First-principles data

With SG4, we obtain for orthorhombic Mg2YIn3 (space group Cmmm, no. 65) a volume of 23 Å³ per atom.

Calculations on BaAg2TlSe4 (space group I-42m) with HSE yield a volume of 28 Å³ per atom.

Calculations on Zr6FeNi (space group I4/mmm) with GGA-PBEsol yield a volume of 19 Å³ per atom.

With EAM (force field), we obtain for monoclinic Co2PtCu8 (space group C2/m, no. 12) a volume of 12 Å³ per atom.

Calculations on U2NiHgSn2 (space group P-6m2) with r²SCAN (remark: doubtful) yield a volume of 22 Å³ per atom.

With PET-OMAD-S (machine-learned potential), we obtain for wurtzite AlSb (space group P6_3mc, no. 186) a volume of 29 Å³ per atom. In the lab, AlSb (F-43m) shows a volume of 28.86 Å³/atom (diffraction).

With GGA-PBEsol, we obtain for rhombohedral GeSn6C (space group R3m, no. 160) (P = 4 GPa) a volume of 27 Å³ per atom.

With HSE, we obtain for orthorhombic Hf2PdN (space group Cmcm, no. 63) (under uniaxial strain of +3% in the [100] direction) a volume of 15 Å³ per atom.